Calculated properties

According to HSE06, stannite Ag2CdGeSe4 [I-42m] has a calculated band gap of 0.88 eV. According to GW (G0W0@HSE06), Zr6NS5O21F15 [P1] (start: HSE06) has a calculated band gap of 5.78 eV. According to HSE06, LiMnF4 [P21/c] has a calculated band gap of 4.23 eV. At the HSE06 level, Li2CoP4O12 [P-1] shows a calculated band gap of 5.08 eV. When NaFe4Sb12 (Im-3) is measured, the band gap is 0 eV (a metal, no gap). At the r²SCAN level, NaFe4Sb12 [Cm] shows a calculated band gap of 0.00 eV. According to r²SCAN, LaGaO2 [P21/m] has a calculated band gap of 0.00 eV. According to HSE06, AlIBr2 [P3112] has a calculated band gap of 2.24 eV. At the HSE06 level, Nb2V4O9 [P-3c1] shows a calculated band gap of 1.39 eV.